Calculated properties

Q: What does r²SCAN give for Ir2RuY5 in Pbam?
A: The V/N is 24 Å³ per atom.

Q: What does r2SCAN+U+rVV10 give for MnZn2Br8 in C2/m?
A: The V/N is 28 Å³ per atom.

Task: estimate the r²SCAN result for La3AuGe in P-1.
Answer: V/N 30 Å³ per atom

Q: What does r2SCAN+rVV10 give for Ti3Te5 in P-1?
A: The V/N is 26 Å³ per atom.

Q: What does r2SCAN+rVV10 give for LaZnInTe3 in Cmcm?
A: The V/N is 33 Å³ per atom.

Task: estimate the r2SCAN+U result for VHfF6 in C2/m.
Answer: V/N 16 Å³ per atom
When VHfF6 (Fm-3m) is measured, the volume is 16.25 Å³/atom (diffraction).

Task: estimate the r²SCAN result for Al4AuPt3Ca2 in P-4m2.
Answer: V/N 19 Å³ per atom

Task: estimate the r²SCAN result for VRh2Pt8 in C2/m.
Answer: V/N 15 Å³ per atom

Task: estimate the r2SCAN+rVV10 result for NpBaCl6 in R-3.
Answer: V/N 32 Å³ per atom

Q: What does r2SCAN+rVV10 give for Cd2TlLiBr6 in C2/c?
A: The V/N is 33 Å³ per atom.

Task: estimate the r²SCAN result for SnZnMgSc in Pmmm.
Answer: V/N 20 Å³ per atom

Q: What does r²SCAN give for SrTl2 in P63/mmc?
A: The V/N is 31 Å³ per atom.
Measurements on it find a volume of 30.53 Å³/atom (diffraction).

Q: What does r²SCAN give for CuIrRhNb in F-43m?
A: The V/N is 14 Å³ per atom.

Q: What does r2SCAN+U+rVV10 give for VCrCsI6 in P312?
A: The V/N is 43 Å³ per atom.

Task: estimate the r2SCAN+rVV10 result for Sc6NiBr10 in P-1.
Answer: V/N 26 Å³ per atom

Task: estimate the r²SCAN result for CsPO2Cl2 in Pnma.
Answer: V/N 24 Å³ per atom